Calculations on Sn2S3Se (Cm) (-1.5% biaxial strain in the (100) plane) with r2SCAN+D3(BJ) yield a volume of 23.4 Å³ per atom. Calculations on GeBi2Sb2Se7 (P3m1, No. 156) with rVV10 yield a volume of 28.2 Å³ per atom. With PBE+D3(BJ), we obtain for CuSbPCl (P3m1, No. 156) a volume of 20.3 Å³ per atom. Calculations on Ta2NbRu3 (P4/mmm, No. 123) (under biaxial strain of -2% in the (001) plane) with PBE yield a volume of 15.8 Å³ per atom. With PBEsol, we obtain for CoAuNi2Si4 (Pm, No. 6) a volume of 12.8 Å³ per atom. With PBEsol, we obtain for MoIrGe (P4/nmm, No. 129) a volume of 15.4 Å³ per atom. Calculations on Pd5TlAs (P4/mmm, No. 123) (uniaxial [100] strain of +1%) with PBEsol yield a volume of 16.2 Å³ per atom. Calculations on Co2N3 (P-3m1, No. 164) with PBEsol yield a volume of 8.1 Å³ per atom. With PET-OMat-S+D3(BJ) (machine-learned potential), we obtain for Cs2AgAuI3Cl3 (Amm2, No. 38) (ordering with Amm2 symmetry, 33% of pairs unlike) a volume of 35.3 Å³ per atom. Calculations on Ba2TiSnO6 (P4/mmm, No. 123) (uniaxial [110] strain of +4.5%) with r2SCAN yield a volume of 13.8 Å³ per atom. With CHGNet 0.3.0 (machine-learned potential), we obtain for ZrMoC2 (R-3m, No. 166) (uniaxial [0001] strain of -1.2%) a volume of 11.6 Å³ per atom. With rigid-ion Morse (force field), we obtain for MgZn5O6 (P3m1, No. 156) (under biaxial strain of +2% in the (0001) plane) a volume of 11.8 Å³ per atom. Calculations on LiBi8InTe14 (P2/m, No. 10) (uniaxial [010] strain of -4.5%) with GFN1-xTB (tight binding) yield a volume of 28.5 Å³ per atom. Calculations on TaAsO (P2_1/c, No. 14) with MACE-MPA-0 (machine-learned potential) yield a volume of 15.8 Å³ per atom. With rev-vdW-DF2, we obtain for WMo3Se5Te3 (P3m1, No. 156) (external pressure of 2 GPa) a volume of 21.3 Å³ per atom. With r2SCAN, we obtain for WSiC2 (Cm) (+0.5% uniaxial strain along [100]) a volume of 11.6 Å³ per atom. Calculations on rock-salt LiBr (Fm-3m, No. 225) with MACE-MPA-0 (machine-learned potential) yield a volume of 21.1 Å³ per atom. As measured, LiBr (Fm-3m) has a volume of 20.81 Å³/atom (diffraction). With AM05, we obtain for LiPdGa2 (Fm-3m) (+0.8% biaxial strain in the (001) plane) a volume of 14.2 Å³ per atom. Experimentally, unstrained LiPdGa2 (Fm-3m) has a volume of 13.87 Å³/atom (diffraction). With PET-MAD-S 1.6 (machine-learned potential), we obtain for InBN2 (P3m1) a volume of 10.5 Å³ per atom. Calculations on Hf2SnGeO8 (Immm) with MACE-MPA-0 (machine-learned potential) yield a volume of 11.9 Å³ per atom. With SevenNet-0 (machine-learned potential), we obtain for Li2NaAs (Fm-3m) a volume of 16.9 Å³ per atom. Calculations on ordered NaBr0.75Cl0.25 (Pm-3m, No. 221) with PBE yield a volume of 26.4 Å³ per atom. With r2SCAN, we obtain for ZrAg (Pm-3m, No. 221) a volume of 20.1 Å³ per atom. In experiments on ZrAg (P4/nmm), the volume is 19.85 Å³/atom (diffraction). With PBE, we obtain for rock-salt NaBr (Fm-3m, No. 225) a volume of 27.4 Å³ per atom. In experiments on NaBr (Fm-3m), the volume is 26.65 Å³/atom (305 K, diffraction).